We ran optB88-vdW on TiTe in P-6m2 and found that its cell volume per atom is 21.5 Å³/atom. Experiment gives TiTe (P63/mmc) a volume of 20.34 Å³/atom (diffraction).
We ran DFT (PBEsol) on hexagonal UCo6Ge6 in P6/mmm (+0.8% uniaxial strain along [11-20]) and found that its cell volume per atom is 13.2 Å³/atom.
When monoclinic C8H4N2 in P21/c (at 2 GPa) is calculated with HSE06+D3, the cell volume per atom is 10.1 Å³/atom. In experiments on C8H4N2 (P21/c) at ambient pressure, the volume is 11.77 Å³/atom (293 K, diffraction).
When orthorhombic WCrNi in Imma is calculated with PET-OMat-S (machine-learned potential), the cell volume per atom is 12.6 Å³/atom.
We ran MS-B86bl on rhombohedral HgZn3STe3 in R3m (+1.5% biaxial strain in the (0001) plane) and found that its cell volume per atom is 28.7 Å³/atom.
We ran DFT (PBEsol) on tetragonal WIrNi2Ge2 in P4mm and found that its cell volume per atom is 13.2 Å³/atom.
When orthorhombic Mg2PN3 in Cmc21 (+1.5% uniaxial strain along [001]) is calculated with LAK, the cell volume per atom is 10.9 Å³/atom. Experiment gives unstrained Mg2PN3 (Cmc21) a volume of 10.87 Å³/atom (diffraction).
When monoclinic In2Zr2Se3S3 in Pm (+2% biaxial strain in the (001) plane) is calculated with PET-OMat-S (machine-learned potential), the cell volume per atom is 27.0 Å³/atom.
When trigonal Cd3Zn5S6Te2 in P3m1 (+0.8% biaxial strain in the (0001) plane) is calculated with SevenNet-0+D3(BJ) (machine-learned potential), the cell volume per atom is 23.8 Å³/atom.
When SiSeS in P2/m is calculated with r2SCAN meta-GGA, the cell volume per atom is 19.2 Å³/atom.
We ran DFT (PBEsol) on cubic Na2ScRuO6 in Fm-3m and found that its cell volume per atom is 12.0 Å³/atom.
We ran DFT-LDA on rhombohedral graphite (carbon) in R-3m and found that its cell volume per atom is 8.4 Å³/atom. Experimentally, it has a volume of 8.74 Å³/atom (diffraction).
When monoclinic Mg3Y4Co2 in P2/m (-0.75% uniaxial strain along [100]) is calculated with r2SCAN meta-GGA, the cell volume per atom is 23.9 Å³/atom.
When cubic WIrCoCu in F-43m (at 2 GPa) is calculated with HSE06 hybrid DFT, the cell volume per atom is 13.3 Å³/atom.
We ran BEEF-vdW on monoclinic FeAuSb4 in P2/m and found that its cell volume per atom is 24.0 Å³/atom.
We ran MACE-MPA-0 (machine-learned potential) on tetragonal Zr5Al3 in I4/mcm (-0.75% uniaxial strain along [001]) and found that its cell volume per atom is 20.5 Å³/atom.
We ran r2SCAN meta-GGA on tetragonal Mg4Ga2N in I41/amd and found that its cell volume per atom is 16.0 Å³/atom.
When tetragonal Mn4Fe in I4/m is calculated with MACE-MPA-0 (machine-learned potential) (remark: doubtful: it relaxed to a cell whose proportions differ from the given one's by over 8%), the cell volume per atom is 11.0 Å³/atom.
When orthorhombic ordered NiGe0.5Si0.5 in Pmc21 is calculated with MACE-MPA-0 (machine-learned potential), the cell volume per atom is 12.9 Å³/atom.
We ran CHGNet 0.3.0 (machine-learned potential) on cubic perovskite SrNbO3 (+0.8% biaxial strain in the (111) plane) and found that its cell volume per atom is 13.7 Å³/atom. Experimentally, unstrained SrNbO3 (Pnma) has a volume of 13.07 Å³/atom (diffraction).
When monoclinic HfTi2N3 in C2/m (-0.5% biaxial strain in the (010) plane) is calculated with DFT (PBEsol), the cell volume per atom is 10.0 Å³/atom.
We ran HSE06 hybrid DFT on monoclinic Mg3CdZn2S6 in Cm and found that its cell volume per atom is 22.2 Å³/atom.
When stannite copper cadmium germanium selenide (+1.2% uniaxial strain along [110]) is calculated with MACE-MPA-0 (machine-learned potential), the cell volume per atom is 24.1 Å³/atom.
When monoclinic CuGaTeS in Cc is calculated with HSE06 hybrid DFT, the cell volume per atom is 22.9 Å³/atom.
When orthorhombic CaCoGe in Pnma (at 6 GPa) is calculated with HISS, the cell volume per atom is 16.0 Å³/atom.
When tetragonal Cs2NaNbOF5 in I4mm is calculated with DFT (PBEsol), the cell volume per atom is 16.9 Å³/atom.
When tetragonal Hf2AuAl in I4/mmm is calculated with rSCAN, the cell volume per atom is 18.6 Å³/atom.
When Rb2CuCl3 in I4/mmm is calculated with r2SCAN meta-GGA, the cell volume per atom is 30.1 Å³/atom.
When tetragonal Ni4Ag in I4/m is calculated with DFT (PBEsol), the cell volume per atom is 11.6 Å³/atom.
When orthorhombic Ta5Mo in Cmmm (at 8 GPa) is calculated with MACE-MPA-0 (machine-learned potential), the cell volume per atom is 17.2 Å³/atom.
We ran r2SCAN+rVV10 on RuTeCl in P-1 and found that its cell volume per atom is 22.1 Å³/atom.
When CoPdNi2Si4 in Pm (-3% biaxial strain in the (001) plane) is calculated with DFT (PBEsol), the cell volume per atom is 12.0 Å³/atom.